According to DFT (PBE), L11 CuPt has an electronic density of states near the Fermi level (within about 0.2 eV) of 0.441 states/eV per atom and a mean magnitude of the group velocity on the Fermi surface of 7.245 10⁵ m/s.
At the AM05 level, Co3YB2 (P6/mmm, #191) shows an electronic density of states near the Fermi level (within about 0.4 eV) of 0.603 states/eV per atom.
At the DFT (PBE) level, a neutral Na-on-Li antisite defect (Na_Li) in Nb2LiNaO6 (R3, #146) (40-atom host supercell) shows a calculated max. energy gap near EF of 3.152 eV and a calculated gap between the highest occupied and lowest unoccupied levels of 3.152 eV.
At the DFT (PBE) level, a W-on-Ti substitution (W_Ti) (3-fold site) in ordered TiTe0.25S0.75 (P-6m2, #187) (with 25% tungsten) shows an electronic density of states near the Fermi level (within about 0.4 eV) of 0.805 states/eV per atom.
At the DFT (PBEsol) level, Pt3Co2Fe (P4/mmm, #123) shows an electronic density of states near the Fermi level (within about 0.2 eV) of 1.029 states/eV per atom, a spin polarisation near the Fermi level of -59.90 %, a shear modulus (VRH average) of 118.6 GPa, a modulus of elasticity (Hill average) of 306.6 GPa, an elastic modulus C11 of 469.6 GPa and an elastic modulus C12 of 106.9 GPa.
At the SevenNet-l3i5 (machine-learned potential) level, ordered Hg0.125Zn0.875S (Pm, #6) shows a shear modulus (VRH average) of 26.14 GPa and a modulus of elasticity (Hill average) of 69.13 GPa.
At the DFT (PBEsol) level, the neutral N interstitial (N_i) in Al3NiPt (Cm, #8) (-0.5% biaxial strain in the (11-20) plane, 30-atom supercell) shows an electronic density of states near the Fermi level (within about 0.4 eV) of 0.252 states/eV per atom.
At the DFT (PBEsol) level, In substituting for Sb in Nb6BiSb (Pm-3) (1 in 4) shows an electronic density of states near the Fermi level (within about 0.4 eV) of 0.911 states/eV per atom.
According to MACE-MPA-0 (machine-learned potential), MgZnO2 (P-6m2) has a volume of 11.5 A^3/atom.
At the PBEsol+D3(BJ) level, β-MgCl2 (P-3m1) shows a compression modulus of 26 GPa.
According to r2SCAN+D3(BJ), orthorhombic CuTe has an electronic density of states near the Fermi level (within about 0.2 eV) of 0.376 states/eV per atom and a mean magnitude of the group velocity on the Fermi surface of 6.907 10⁵ m/s.
At the DFT-LDA level, a sheet of SnZrSe4 (P2/m, #10) (thickness 1 layer) shows an E_vac − EF of 6.06 eV.
According to SevenNet-0 (machine-learned potential), the (11-20) surface of NaBiF4 (R-3m) (8.2 Å film) has a surface energy γ of 0.25 J/m2.
At the DFT (PBE) level, Al3InGaAs5 (Pm) shows a me* of 0.07 m₀.
According to DFT (PBEsol), the (1 1 0) surface plane of rutile GeO2 (6.3 Å slab) has a calculated bandgap of 1.89 eV. In experiments on bulk GeO2 (rutile, P42/mnm), the band gap is 4.6 eV (single crystal, spectroscopic ellipsometry).
According to SevenNet-0 (machine-learned potential), the (0001) surface plane of LiHg3 (P63/mmc, #194) (12.0 Å slab) has a surface energy γ of 0.16 J/m2.
At the DFT (PBEsol) level, ordered Ta0.5Nb0.5As2 (Cm, #8) (remark: without LO-TO splitting) shows a top zone-centre optical mode of 290 cm⁻¹.
At the DFT (PBE) level, a Pb-on-Al substitution (Pb_Al) (site 2 of 2) in ordered Ga0.6Al0.4Sb (Cm, #8) (substitution level 1/6) shows a cell parameter a of 7.712 angstrom, a b of 4.444 angstrom, a unit cell dimension c of 18.24 angstrom, an average distance from the dopant site to its 4 nearest neighbors of 2.964 angstrom and a change in cell volume per atom of 2.837 %.
At the DFT (PBE) level, the (11-20) surface plane of IrRu (P-6m2, #187) (5.4 Å slab) shows an E_vac − EF of 4.78 eV.
According to rVV10, a neutral Mo-on-S antisite defect (Mo_S) (next to 2 Mo and 1 W) in Mo2WTaS8 (Pmm2, #25) (24-atom host supercell) has an electronic density of states near the Fermi level (within about 0.4 eV) of 0.310 states/eV per atom.
At the DFT-LDA level, a neutral Se-on-Te antisite defect (Se_Te) in a sheet of ordered GaTe0.5Se0.5 (36-atom host supercell) (remark: doubtful) shows an electron affinity of 4.60 eV.
According to BLYP, the (11-20) surface plane of FeLiN (P63mc, #186) (8.8 Å slab) (remark: doubtful: it includes the strain energy of another functional's geometry) has a surface energy γ of 1.47 J/m2.
According to DFT (PBEsol), ordered Si1.5Ge1.5N4 (R-3m, #166) has a volume of 9.1 A^3/atom.
At the r2SCAN+D4 level, the (11-20) surface of MgS2 (R-3m) (21.9 Å film) shows a calculated bandgap of 1.39 eV.